Crystal & Space group & experimental value & Method & Result \\
\hline
LaB$_{4}$ & P4/mbm & volume = 11.21 Å³/atom (diffraction) & HSE06+D3 & volume 10.8 Å³ per atom \\
stephanite (Ag$_{5}$SbS$_{4}$) & - & band gap = 1.62 eV (stephanite, powder, diffuse reflectance spectroscopy) & rev-vdW-DF2 & calculated band gap 0.66 eV \\
hexagonal CrH & P6$_{3}$/mmc & a = 2.719, c = 4.433 Å (powder, 8 K, neutron diffraction) & optB88-vdW & lattice constant a 2.671 Å; lattice constant c 4.344 Å \\
NaIn(TeO$_{3}$)$_{2}$ & Pbca & - & BEEF-vdW & energy of formation -1.34 eV per atom \\